Simulation summary

Q: What does r²SCAN+rVV10 give for C10H8Br2CdN2 (Pban)?
A: The gap slope with pressure is -158 meV/GPa, the theoretical gap slope with log volume is 2.76 eV, the theoretical least direct gap slope with log volume is 1.01 eV and the hydrostatic bulk modulus is 17.4 GPa.

Q: What does DFT (r2SCAN) give for Bi2ZnF8 (C2/m)?
A: The gap slope with pressure is -40.5 meV/GPa, the theoretical gap slope with log volume is 2.56 eV, the theoretical least direct gap slope with log volume is -1.52 eV and the hydrostatic bulk modulus is 63.2 GPa.

Task: estimate the r²SCAN+U result for delta-Mn2GeO4.
Answer: gap slope with pressure 13.2 meV/GPa, theoretical gap slope with log volume -2.41 eV, theoretical least direct gap slope with log volume -2.37 eV, log moment slope with log volume 0.10 and hydrostatic bulk modulus 182 GPa
In the lab, Mn2GeO4 (olivine, Pnma) shows a bulk modulus of 123 GPa (powder, 300 K, high-pressure synchrotron x-ray diffraction).

Q: What does DFT (r2SCAN) give for SrAu2(SO4)4 (Fddd)?
A: The gap slope with pressure is 20.4 meV/GPa, the theoretical gap slope with log volume is -0.64 eV, the theoretical least direct gap slope with log volume is -0.61 eV and the hydrostatic bulk modulus is 31.6 GPa.